Calculated properties

| Compound | Space group | System | Functional | Remark | Result | measured |
|---|---|---|---|---|---|---|
| Cr1 Fe1 Pd6 | I4mm | - | DFT (LDA) | doubtful: the run may have ended in a false, metastable or unconverged electronic or spin state | lattice constant a 3.772 Å; lattice constant c 15.12 Å; density 11.52 g/cm³; mean distance to the nearest neighbour 2.649 Å; shortest distance from Fe to its first shell of neighbours 2.633 Å; longest distance from Fe to its first shell of neighbours 2.682 Å | - |
| Ge4 Ni9 Tb1 | I4/mcm | - | DFT-PBE | - | lattice constant a 7.917 Å; lattice constant c 11.73 Å | - |
| Ag1 Cd1 F6 V1 | P-31c | - | PBE+U | - | lattice constant a 5.728 Å; lattice constant c 9.352 Å | - |
| Ag1 Au1 Sn8 | C222 | - | DFT-PBEsol | doubtful: the k-mesh, or the interpolation on it, may be too coarse | lattice constant a 6.508 Å; lattice constant b 11.68 Å; lattice constant c 6.561 Å | - |
| L12-ordered CuAu3 | - | - | DFT-PBEsol | - | lattice constant a 3.973 Å; density 17.32 g/cm³; mean distance to the nearest neighbour 2.810 Å | a = 3.965 Å (diffraction) |
| 1T-TaSe2 | - | - | PBE+D3(BJ) | - | lattice constant a 3.438 Å; lattice constant c 6.127 Å; density 8.971 g/cm³; mean distance to the nearest neighbour 2.594 Å; shortest distance from Ta to its first shell of neighbours 2.594 Å; longest distance from Ta to its first shell of neighbours 2.594 Å | a = 3.475, c = 6.278 Å (powder XRD), density = 8.569 g/cm³ (1T) |
| Hf1 Se2 Sn1 Te2 | C2 | uniaxial [100] strain of +0.75% | DFT-r2SCAN | - | lattice constant a 8.938 Å; lattice constant b 11.10 Å; lattice constant c 6.240 Å; density 5.320 g/cm³; mean distance to the nearest neighbour 2.600 Å; shortest distance from Hf to its first shell of neighbours 2.510 Å | - |
| C4 Nb1 Ta2 W1 | P-6m2 | - | DFT-r2SCAN | - | lattice constant a 3.013 Å; lattice constant c 11.45 Å; density 12.66 g/cm³; mean distance to the nearest neighbour 2.232 Å; shortest distance from C to its first shell of neighbours 2.209 Å; longest distance from C to its first shell of neighbours 2.296 Å | - |
| Chevrel-phase LiMo6Se8 | - | -1.5% biaxial strain parallel to (0001) | DFT-PBEsol | - | lattice constant a 9.365 Å; lattice constant c 11.43 Å; density 6.970 g/cm³; mean distance to the nearest neighbour 2.525 Å; shortest distance from Se to its first shell of neighbours 2.519 Å; longest distance from Se to its first shell of neighbours 2.621 Å | - |
| NbRuO4 | Cmmm | +0.5% biaxial strain in the (010) plane | DFT-r2SCAN | - | lattice constant a 6.541 Å; lattice constant b 6.591 Å; lattice constant c 3.142 Å; density 6.326 g/cm³; mean distance to the nearest neighbour 2.007 Å; shortest distance from O to its first shell of neighbours 1.994 Å | - |
| Li3Cr2Zn3 | P4mm | +0.5% biaxial strain in the (001) plane | DFT-PBE | - | lattice constant a 4.018 Å; lattice constant c 7.857 Å; density 4.203 g/cm³; mean distance to the nearest neighbour 2.730 Å; shortest distance from Zn to its first shell of neighbours 2.687 Å; longest distance from Zn to its first shell of neighbours 2.842 Å | - |
| Ge1 Si5 | C2/m | uniaxial [001] strain of -1.5% | DFT-PBEsol | - | lattice constant a 6.694 Å; lattice constant b 11.60 Å; lattice constant c 6.279 Å; density 2.903 g/cm³; mean distance to the nearest neighbour 2.351 Å; shortest distance from Ge to its first shell of neighbours 2.389 Å | - |
| Co1 Ni3 Si4 | R3 | -1% biaxial strain parallel to (0001) | DFT-PBE | - | lattice constant a 6.297 Å; lattice constant c 7.801 Å; density 6.459 g/cm³; mean distance to the nearest neighbour 2.345 Å; shortest distance from Co to its first shell of neighbours 2.335 Å; longest distance from Co to its first shell of neighbours 2.423 Å | - |
| Ba2YCu3O8 | P4/mmm | at 2 GPa | DFT-r2SCAN | - | lattice constant a 3.872 Å; lattice constant c 11.36 Å; density 6.654 g/cm³; mean distance to the nearest neighbour 2.098 Å; shortest distance from Y to its first shell of neighbours 2.385 Å; longest distance from Y to its first shell of neighbours 2.385 Å | - |
| Ge1 O4 Zr1 | I-4m2 | at 6 gigapascals | DFT-PBEsol | - | lattice constant a 3.782 Å; lattice constant c 10.13 Å; density 5.222 g/cm³; mean distance to the nearest neighbour 1.911 Å; shortest distance from O to its first shell of neighbours 1.871 Å; longest distance from O to its first shell of neighbours 2.417 Å | - |
| N8 Ti7 Zr1 | C2/m | -1% biaxial strain parallel to (001) | DFT-PBEsol | - | lattice constant a 10.32 Å; lattice constant b 5.968 Å; lattice constant c 5.231 Å; density 5.874 g/cm³; mean distance to the nearest neighbour 2.083 Å; shortest distance from Zr to its first shell of neighbours 2.176 Å | - |